Computed values

According to PBE, CuAu-ordered In0.5Ga0.5Sb has a V/N of 33.5 A^3/atom. According to PET-OMat-S (machine-learned potential), CoTiHfSi2 (I-4m2, no. 119) has a V/N of 15.1 A^3/atom. At the PET-OMat-S (machine-learned potential) level, σ-Ni2P2O7 (P21/c) (+1% biaxial strain in the (001) plane) (remark: not the ground state) shows a V/N of 10.8 A^3/atom. Experiment gives unstrained Ni2P2O7 (P21/c) a volume of 10.42 Å³/atom (diffraction). According to PBEsol, anatase TiO2 (I41/amd) has a V/N of 11.4 A^3/atom. In the lab, it shows a volume of 11.35 Å³/atom (298 K, diffraction). According to PBEsol, rocksalt stannous telluride has a V/N of 30.9 A^3/atom. In the lab, it shows a volume of 31.45 Å³/atom (diffraction). At the PBE level, NbLiNaO2 (P3m1, no. 156) (at 7.5 GPa) shows a V/N of 11.7 A^3/atom. According to PBE+D3(BJ), WMoSe4 (P-6m2) has a V/N of 19.8 A^3/atom. At the PBE level, Ni3PdGeSi (Pmma, no. 51) shows a V/N of 12.6 A^3/atom. According to PET-MAD-S 1.6 (machine-learned potential), Ga5Ca (F-43m, no. 216) (at 0.5 GPa) has a V/N of 19.5 A^3/atom. At the PBEsol level, cubic WCdSr2O6 shows a V/N of 13.9 A^3/atom. At the PBE level, ZrHf4C4P (R3m, no. 160) shows a V/N of 13.7 A^3/atom. According to MACE-MPA-0 (machine-learned potential), TaLaBa2O6 (C2/m, no. 12) has a V/N of 16.6 A^3/atom. According to LDA, GaSbS3 (C2/m, no. 12) has a V/N of 21.7 A^3/atom. At the WC level, AlGa4As5 (I-4) shows a V/N of 23.0 A^3/atom. According to PBE, InAg (P3m1, no. 156) has a V/N of 21.9 A^3/atom. At the PET-OMAD-S (machine-learned potential) level, Al2W3Nb3 (R32, no. 155) shows a V/N of 16.1 A^3/atom. At the PBEsol level, GaMn2B (Pmn2_1, no. 31) shows a V/N of 10.9 A^3/atom. According to r²SCAN, PdK2As2 (Cmcm, no. 63) has a V/N of 28.3 A^3/atom. At the MACE-MPA-0 (machine-learned potential) level, Fe5Mn2 (R-3m, no. 166) (+4.5% axial strain in the [0001] direction) shows a V/N of 11.4 A^3/atom. According to MACE-MPA-0 (machine-learned potential), ZnSnMg6Se8 (C2/m, no. 12) ((001) biaxial strain, ε = -1%) has a V/N of 21.4 A^3/atom. At the LDA level, ordered TiS1.5Se0.5 (P3m1, no. 156) shows a V/N of 18.5 A^3/atom. According to PBEsol, AlGa2P3 (P3m1, no. 156) (+2.4% axial strain in the [1-100] direction) has a V/N of 20.5 A^3/atom. According to PBE+D3(BJ), VLaSe4 (P2/m, no. 10) has a V/N of 24.4 A^3/atom. At the PBEsol level, Al4PAsSb2 (P3m1) shows a V/N of 25.3 A^3/atom.